Computed values

- Ga6PAs5 [Cm]: HSE06@PBE theoretical band-gap energy 1.4 eV
- Co$_{8}$Fe [I4/mmm], under uniaxial strain of -1% in the [110] direction: HSE06 hybrid DFT theoretical band-gap energy 0.0 eV
- AlGa$_{6}$N$_{3}$Sb$_{4}$ [Imm2]: r2SCAN meta-GGA theoretical band-gap energy 0.0 eV
- MnAu4Mg3 [I4/mmm], +1.5% biaxial strain in the (001) plane: DFT (PBEsol) theoretical band-gap energy 0.0 eV
- thallium gallium ditelluride [Ama2]: DFT-LDA theoretical band-gap energy 0.7 eV; vs measured: TlGaTe2 (I4/mcm): band gap 0.84 eV (thermal gap from electrical transport)
- Fe$_{8}$MnPd$_{4}$Pt$_{3}$ [P4mm]: HSE06 hybrid DFT theoretical band-gap energy 0.0 eV
- iron hemiboride [I4/mcm], pressure: 4.5 GPa: MVS theoretical band-gap energy 0.0 eV; vs measured: Fe2B (I4/mcm) at ambient pressure: band gap 0 eV (a metal, no gap)
- Li2CaAg2P2 [R-3m], -2.4% biaxial strain in the (10-10) plane: HSE06 hybrid DFT theoretical band-gap energy 0.0 eV
- Ag$_{6}$InMg$_{5}$ [Immm]: HISS theoretical band-gap energy 0.0 eV
- AgAuK$_{2}$O$_{2}$ [C2/m]: DFT (PBEsol) theoretical band-gap energy 1.6 eV
- ordered Mg$_{0.2}$Hg$_{0.4}$Zn$_{0.4}$S [C222$_{1}$]: r2SCAN meta-GGA theoretical band-gap energy 1.1 eV
- BrI [Cmcm], (001) plane strained biaxially by -1%: HSE06+D3 theoretical band-gap energy 2.2 eV
- Hg3ZnS3Te [Pm]: PBE0 theoretical band-gap energy 1.2 eV
- gold [Fm$\bar{3}$m], under uniaxial strain of +2.4% in the [110] direction: HSE06 hybrid DFT theoretical band-gap energy 0.0 eV; vs measured: unstrained Au (Fm-3m): band gap 0 eV (a metal, no gap)
- tungsten dioxydifluoride [Cmcm]: rev-vdW-DF2 (remark: doubtful: two programs disagree under rev-vdW-DF2) theoretical band-gap energy 2.5 eV
- AsAu$_{3}$BiNa$_{2}$Rb [R3m]: ωB97X theoretical band-gap energy 4.4 eV